DFT results

CsCl-type PdBe
functional: DFT-r2SCAN
atomic volume: 11.1 Å³ per atom
observed: volume 11.13 Å³/atom (diffraction)

tetragonal PdF$_{4}$ (I4$_{1}$/a)
functional: DFT-r2SCAN
atomic volume: 12.3 Å³ per atom
observed: PdF4 (Fdd2): volume 12.57 Å³/atom (diffraction)

CrSCl (Pmmn)
functional: DFT-PBE
atomic volume: 23.6 Å³ per atom

Gd2ScCu (I4/mmm)
functional: DFT-PBE
atomic volume: 24.6 Å³ per atom

hexagonal Ga$_{2}$HfS$_{4}$ (P6$_{3}$/mmc)
functional: r2SCAN+rVV10
atomic volume: 21.9 Å³ per atom

NaCoGeO4 (P-6), no spin
functional: DFT-r2SCAN
atomic volume: 9.3 Å³ per atom

cubic Ni$_{2}$VGa (Fm$\bar{3}$m)
functional: r2SCAN+rVV10
atomic volume: 11.7 Å³ per atom
observed: volume 12.23 Å³/atom (diffraction)

tetragonal Na$_{2}$CuFeO$_{4}$ (P4$_{2}$/m)
functional: r2SCAN+U
atomic volume: 13.1 Å³ per atom

Mn2Rh3Ge (Immm)
functional: r2SCAN+rVV10
atomic volume: 13.7 Å³ per atom

CuScS2 (R-3m)
functional: r2SCAN+rVV10
atomic volume: 21.4 Å³ per atom
observed: CuScS2 (P3m1): volume 18.40 Å³/atom (diffraction)

monoclinic MoCl$_{2}$ (C2/m)
functional: r2SCAN+U+rVV10
atomic volume: 25.6 Å³ per atom
observed: MoCl2 (Cmce): volume 24.79 Å³/atom (diffraction)

monoclinic Sc$_{3}$Se$_{2}$Br$_{5}$ (C2/m)
functional: rev-vdW-DF2
atomic volume: 27.8 Å³ per atom

Ba3MgO4 (Cmc21)
functional: DFT-r2SCAN
atomic volume: 19.8 Å³ per atom

monoclinic Ba$_{2}$UO$_{5}$ (C2/c), spin-unpolarized
functional: DFT-PBE
atomic volume: 21.5 Å³ per atom

hexagonal LiBa$_{2}$Ca$_{3}$ (P6$_{3}$/mmc)
functional: DFT-r2SCAN
atomic volume: 49.0 Å³ per atom

KV2F6 (P4/mmm)
functional: DFT-r2SCAN
atomic volume: 14.2 Å³ per atom

orthorhombic Lu$_{2}$MgTiO$_{6}$ (Ibca)
functional: r2SCANh
atomic volume: 12.1 Å³ per atom

monoclinic VO$_{2}$ (P2$_{1}$/c)
functional: r2SCAN+U
atomic volume: 11.0 Å³ per atom
observed: volume 9.84 Å³/atom (diffraction)

orthorhombic Rb$_{3}$CrS$_{4}$ (Fmm2)
functional: DFT-r2SCAN
atomic volume: 31.1 Å³ per atom

orthorhombic GdOs$_{2}$CP (Cmcm)
functional: DFT-r2SCAN
atomic volume: 14.9 Å³ per atom

monoclinic TlSbO$_{2}$ (C2/c)
functional: r2SCAN+rVV10
atomic volume: 19.9 Å³ per atom

tetragonal ThIrAl$_{2}$Si (I4mm)
functional: DFT-r2SCAN
atomic volume: 18.9 Å³ per atom

rhombohedral ordered Sr$_{0.5}$Ca$_{0.5}$Se (R$\bar{3}$m)
functional: r2SCAN+rVV10
atomic volume: 28.0 Å³ per atom

CdSc2HfO6 (R3)
functional: DFT-r2SCAN
atomic volume: 12.3 Å³ per atom